Computed values

compound & symmetry & case & method & volume [Å³ per atom] & measured \\
\hline
Al4PAs2Sb & R3m & - & LDA & 23.1 & - \\
CdInGaSe4 & I-4 & (110) in-plane biaxial strain of -3% & PBE & 27.2 & - \\
Fe3Co2Ni & P2/m & +1% biaxial strain in the (100) plane & MACE-MPA-0 (machine-learned potential) & 11.8 & - \\
tetragonal BaTiO3 & P4mm & +1% uniaxial strain along [001] & vdW-DF-cx & 12.9 & unstrained BaTiO3 (P4mm): volume = 12.81 Å³/atom (298 K, diffraction) \\
In2GaBAs4 & Pm & - & PBEsol & 22.6 & - \\
InGa2P3 & P3m1 & - & PET-OMAD-S (machine-learned potential) & 21.9 & - \\
Mn3PtO & P-4m2 & - & r2SCAN & 13.5 & - \\
RuCu & P-6m2 & - & PET-OMat-S (machine-learned potential) & 13.1 & - \\